Relaxed structures from a DFT study of Ga on Y's site in Y2O3 (Ia-3)

They can include metastable forms and reference structures, such as a clean host or a free molecule. Learned potentials proposed many of the starting structures, and made any amorphous part.

A periodic cell (GaO48Y31, charge -4), relaxed in r2SCAN with forces of up to 0.23 eV/Å left:
80
Lattice="0 0 -10.6087 0 10.6087 0 10.6087 0 0" pbc="T T T"
Y 10.598 5.325 -10.594
Y 5.275 5.351 -10.576
Y 7.951 7.613 -10.568
Y 2.675 8.32 -10.607
Y 5.277 10.553 -10.551
O 4.063 1.591 -9.935
O 6.778 3.922 -9.586
O 1.509 6.68 -9.579
O 9.116 9.239 -9.573
O 4.478 8.775 -9.496
O 9.554 1.511 -9.258
O 1.348 9.584 -9.29
O 1.015 3.81 -9.246
O 6.397 6.759 -9.194
O 6.713 1.026 -9.116
O 3.895 4.294 -9.12
O 9.258 6.339 -9.111
Y 5.239 2.586 -8.331
Y 0.135 8.059 -8.223
Y 2.262 5.287 -7.958
Y 7.609 5.322 -7.957
Y 8.303 10.601 -7.966
Y 10.602 2.639 -7.618
Y 5.211 8.039 -7.562
Ga 2.551 10.109 -7.571
O 1.318 1.149 -6.777
O 9.23 4.246 -6.79
O 3.864 6.3 -6.826
O 6.699 9.605 -6.829
O 6.408 3.87 -6.727
O 0.922 6.636 -6.702
O 9.457 9.071 -6.696
O 9.095 1.36 -6.373
O 4.499 1.868 -6.424
O 1.484 3.916 -6.332
O 6.761 6.692 -6.344
O 4.261 8.86 -5.73
Y 5.287 0.05 -5.373
Y 2.556 7.662 -5.388
Y 0.12 10.479 -5.429
Y 2.668 2.288 -5.347
Y 7.925 2.975 -5.338
Y 5.248 5.288 -5.341
Y 10.587 5.262 -5.292
Y 7.906 8.303 -5.304
O 9.072 6.655 -4.254
O 6.822 1.389 -4.238
O 3.768 3.922 -4.239
O 1.49 9.195 -4.155
O 1.038 1.463 -3.921
O 9.516 3.78 -3.919
O 4.295 6.698 -3.88
O 6.421 9.14 -3.881
O 3.919 1.043 -3.778
O 6.658 4.257 -3.828
O 1.338 6.337 -3.817
O 9.252 9.539 -3.832
Y 5.287 2.637 -2.996
Y 10.587 7.957 -2.993
Y 2.299 0.002 -2.655
Y 2.993 5.318 -2.677
Y 8.265 5.292 -2.65
Y 7.629 10.605 -2.668
Y 5.291 7.968 -2.351
Y 10.605 2.635 -2.333
O 9.232 1.062 -1.514
O 1.343 4.274 -1.523
O 6.671 6.347 -1.483
O 3.922 9.565 -1.542
O 6.376 1.48 -1.406
O 4.273 3.87 -1.408
O 9.54 6.789 -1.376
O 1.006 9.121 -1.406
O 1.473 1.401 -1.059
O 3.783 6.674 -1.072
O 6.844 9.22 -1.064
O 9.099 3.931 -1.042
Y 0.005 0.009 -0.017
Y 7.922 2.301 -0.013
Y 2.668 3.014 -0.03

A periodic cell (GaO48Y31, charge -3, atomic moments summing to 0.6 μB), relaxed in r2SCAN with forces of up to 0.28 eV/Å left:
80
Lattice="0 0 -10.6087 0 10.6087 0 10.6087 0 0" pbc="T T T"
Y 5.26 5.304 -10.588
Y 7.929 7.614 -10.589
Y 2.674 8.323 -10.563
Y 5.325 10.561 -10.584
Y 0.078 0.082 -10.53
Y 2.595 2.947 -10.549
O 4.244 1.688 -10.1
O 6.781 3.92 -9.577
O 1.484 6.685 -9.577
O 9.097 9.236 -9.557
O 4.434 8.894 -9.408
O 9.489 1.521 -9.225
O 0.954 3.922 -9.221
O 6.374 6.754 -9.208
O 6.715 1.004 -9.095
O 3.88 4.295 -9.092
O 9.223 6.346 -9.125
O 1.307 9.463 -9.116
Ga 2.38 0.532 -8.359
Y 5.254 2.591 -8.351
Y 10.59 7.948 -8.291
Y 2.272 5.31 -7.957
Y 7.593 5.298 -7.96
Y 8.305 10.605 -7.951
Y 0.056 2.603 -7.656
Y 5.244 8.015 -7.592
O 9.248 4.262 -6.808
O 3.896 6.317 -6.8
O 6.706 9.575 -6.804
O 6.382 3.845 -6.713
O 1.016 6.789 -6.671
O 9.555 9.097 -6.659
O 1.297 1.037 -6.649
O 4.423 1.729 -6.517
O 9.096 1.374 -6.342
O 1.497 3.921 -6.34
O 6.777 6.681 -6.333
O 4.001 9.06 -6.073
Y 5.271 0.031 -5.363
Y 2.674 2.275 -5.326
Y 7.938 2.997 -5.332
Y 5.271 5.268 -5.333
Y 10.602 5.287 -5.311
Y 2.662 7.603 -5.29
Y 7.923 8.298 -5.3
Y 10.592 10.597 -5.274
O 6.821 1.389 -4.255
O 9.1 6.671 -4.262
O 3.782 3.922 -4.249
O 1.467 9.209 -4.249
O 1.017 1.48 -3.902
O 9.545 3.809 -3.931
O 4.263 6.749 -3.907
O 6.365 9.118 -3.915
O 3.919 1.04 -3.781
O 6.665 4.261 -3.82
O 1.35 6.329 -3.786
O 9.223 9.537 -3.791
Y 5.289 2.638 -2.97
Y 10.607 7.96 -2.979
Y 7.618 0.003 -2.658
Y 8.274 5.301 -2.655
Y 2.303 10.599 -2.654
Y 2.996 5.291 -2.634
Y 10.596 2.645 -2.313
Y 5.292 7.958 -2.319
O 9.251 1.046 -1.482
O 1.351 4.262 -1.493
O 6.662 6.336 -1.488
O 3.924 9.552 -1.53
O 6.418 1.475 -1.429
O 4.265 3.872 -1.411
O 9.527 6.811 -1.387
O 1.035 9.134 -1.375
O 1.49 1.396 -1.125
O 9.089 3.937 -1.051
O 6.835 9.203 -1.089
O 3.783 6.685 -1.047
Y 7.923 2.3 -0.009
Y 10.596 5.329 -0.013

A periodic cell (GaO48Y31, charge -1, atomic moments summing to 0.8 μB), relaxed in r2SCAN:
80
Lattice="0 0 -10.6087 0 10.6087 0 10.6087 0 0" pbc="T T T"
Ga 0.003 0.001 -10.601
Y 5.306 0 -10.603
Y 7.997 2.277 -10.601
Y 2.639 2.982 -10.6
Y 0.002 5.304 -10.602
Y 5.306 5.304 -10.603
Y 7.974 7.627 -10.605
Y 2.616 8.331 -10.605
O 3.825 1.383 -9.554
O 6.802 3.921 -9.564
O 1.494 6.685 -9.567
O 9.115 9.23 -9.566
O 9.574 1.497 -9.223
O 1.05 3.823 -9.219
O 6.353 6.797 -9.228
O 4.266 9.123 -9.223
O 6.687 1.035 -9.111
O 3.932 4.262 -9.103
O 9.232 6.345 -9.116
O 1.381 9.573 -9.107
Y 5.315 2.65 -8.299
Y 0.004 7.995 -8.325
Y 2.984 0.003 -7.966
Y 2.305 5.313 -7.953
Y 7.62 5.3 -7.96
Y 8.334 10.607 -7.989
Y 0.004 2.637 -7.62
Y 5.311 7.966 -7.611
O 1.385 1.048 -6.78
O 9.236 4.258 -6.79
O 3.931 6.352 -6.792
O 6.69 9.57 -6.794
O 4.264 1.5 -6.672
O 6.354 3.811 -6.674
O 1.041 6.8 -6.681
O 9.576 9.117 -6.678
O 9.125 1.379 -6.338
O 1.502 3.931 -6.34
O 6.8 6.68 -6.346
O 3.814 9.234 -6.345
Y 0.002 0 -5.298
Y 5.307 0 -5.299
Y 2.652 2.303 -5.289
Y 7.968 2.991 -5.294
Y 0.002 5.304 -5.298
Y 5.306 5.304 -5.298
Y 2.645 7.617 -5.303
Y 7.961 8.305 -5.307
O 6.799 1.375 -4.252
O 3.813 3.928 -4.251
O 9.111 6.678 -4.256
O 1.488 9.229 -4.258
O 1.037 1.492 -3.918
O 9.572 3.808 -3.915
O 4.259 6.797 -3.922
O 6.349 9.109 -3.924
O 3.924 1.038 -3.802
O 6.682 4.256 -3.805
O 1.377 6.351 -3.805
O 9.227 9.561 -3.817
Y 5.302 2.642 -2.985
Y -0.001 7.972 -2.976
Y 2.279 0.002 -2.608
Y 2.993 5.308 -2.637
Y 8.307 5.296 -2.644
Y 7.629 10.606 -2.631
Y 0 2.614 -2.271
Y 5.298 7.959 -2.298
O 9.232 1.037 -1.49
O 1.381 4.264 -1.479
O 6.68 6.346 -1.494
O 3.926 9.573 -1.486
O 6.347 1.486 -1.373
O 4.26 3.812 -1.368
O 9.563 6.786 -1.377
O 1.04 9.111 -1.373
O 1.497 1.378 -1.029
O 9.118 3.924 -1.029
O 3.811 6.687 -1.033
O 6.788 9.225 -1.042
